According to r²SCAN, MgZn4S4Se(100) surface (Imm2) (7.7 Å thick film) has a calculated E_gap of 2.85 eV.
At the HSEsol level, the (001) surface of gallium aluminum nitride (Ga2Al3N5) (C2/m) (9.2 Å thick film) shows a calculated E_gap of 2.88 eV. When Al0.6Ga0.4N (alloy, wurtzite, P63mc) is measured, the band gap is 4.72 eV (film, 295 K, optical transmission).
According to PBEsol+DMFT, Pd2Sn3 (P63/mmc) has a calculated E_gap of 0.00 eV.
At the LAK level, Ni6AuAg3InSn (P3m1) shows a calculated E_gap of 0.00 eV.
At the HSE level, the (101) surface of MgSc5Ni4 (P4/mmm) (12.4 Å film) shows a calculated E_gap of 0.00 eV.
At the HSE03 level, the (111) surface of cesium thorium iodide (Cs2ThI6) (Fm-3m) (20.6 Å thick film) shows a calculated E_gap of 3.87 eV.
According to HISS, the (110) surface of Ti4Al5 intermetallic (I4/mmm) (12.2 Å thick film) has a calculated E_gap of 0.00 eV.
According to r²SCAN, copper tin sulfide (Cu2SnS3) (Cmc2_1) (remark: doubtful: the gap is so narrow that the bands may be crossed or inverted) has a calculated E_gap of 0.05 eV.
At the HSE level, the (110) surface of MgZrRhIn intermetallic (F-43m) (9.3 Å thick film) shows a calculated E_gap of 0.00 eV.
At the MS0 level, a thin (001)-oriented layer of TlCO2H (thickness ≈ 9 Å) shows a calculated E_gap of 3.26 eV.
According to LAK, BSb (P4_2/mnm) has a calculated E_gap of 1.03 eV.
At the r²SCAN level, PtFe intermetallic (Pmma) shows a calculated E_gap of 0.00 eV. When PtFe (P4/mmm) is measured, the band gap is 0 eV (metallic, no gap).
At the HSE06+D3(BJ) level, an isolated sheet of tantalum nickel sulfide (TaNi2S3) (P2_1/m) (1L) shows a calculated E_gap of 0.00 eV.
At the HSE level, Mg4SiGe (P4/mmm) shows a calculated E_gap of 0.43 eV.
At the r2SCAN+SOC level, L12 PdCu3(311) surface (Pm-3m) (5.5 Å thick film) shows a calculated E_gap of 0.00 eV. In the lab, bulk PdCu3 (Fm-3m) shows a band gap of 0 eV (a metal, no gap).
At the GGA-PBEsol level, Pt4Ag2Se3S3 (P3m1) shows a calculated E_gap of 0.00 eV.
At the r²SCAN level, Hf2CoSn intermetallic (P2_1/m) shows a calculated E_gap of 0.00 eV.
At the M06-HF level, RbSc5Te4Se4 (Cm) shows a calculated E_gap of 6.22 eV.
According to DD-RSH-CAM, Hf4TeS3H4Br4 (R3m) has a calculated E_gap of 2.89 eV.
According to MS-PBEl, a thin (010)-oriented layer of TiIr intermetallic (t_film ≈ 8 Å, surface ∥ parent {110}_tet, Co replacing the outermost Ir) has a calculated E_gap of 0.00 eV.
At the HSE level, YSiO(11-20) surface (R-3m) (3.8 Å thick film) shows a calculated E_gap of 0.73 eV.
According to optB88-vdW, the (11-20) surface of YAuSi (P63mc) (6.4 Å film) has a calculated E_gap of 0.00 eV.
At the r²SCAN level, the (10-11) surface of Ti2Se3 (R-3c) (7.8 Å film) shows a calculated E_gap of 0.30 eV.
At the HSE level, CsPO2H2 (Pnma) shows a calculated E_gap of 6.67 eV.
At the SG4 level, Hf3ZrNi4Ga2BiSb (C2) shows a calculated E_gap of 0.41 eV.
According to GGA-PBEsol, Zr3TaW8 intermetallic (P3m1) has a calculated E_gap of 0.00 eV.
According to r²SCAN, SmOBr (P4/nmm) has a calculated E_gap of 0.19 eV.
At the HSE12 level, the (11-20) surface of InGaTe (P3m1) (4.2 Å film) shows a calculated E_gap of 0.81 eV.
At the HSE06@PBE level, Cd2SeTe(100) surface (Pmn2_1) (8.9 Å thick film) shows a calculated E_gap of 2.07 eV.
At the PBEsol+DMFT level, the (010) surface of Fe5NiAl6 intermetallic (Cmmm) (18.1 Å thick film) shows a calculated E_gap of 0.00 eV.
According to HSE, indium aluminum antimonide (In3AlSb4) (Fmm2) has a calculated E_gap of 0.75 eV.
According to r²SCAN, a thin (11-20)-oriented layer of YbZnSn intermetallic (~9 Å thick, outermost Sn replaced by Pb) has a calculated E_gap of 0.00 eV.